Computed values

Q: What does PBEsol give for hydrogen substituting for oxygen (H_O) (4-fold site) in alpha-V2Zn3O8 (1/16 substitution)?
A: The calculated widest gap near the Fermi level is 2.404 eV and the calculated gap between filled and empty levels is 0.139 eV.
Experiment gives undoped V2Zn3O8 (Cmce) a band gap of 2.96 eV (powder, UV-vis absorption edge with integrating sphere).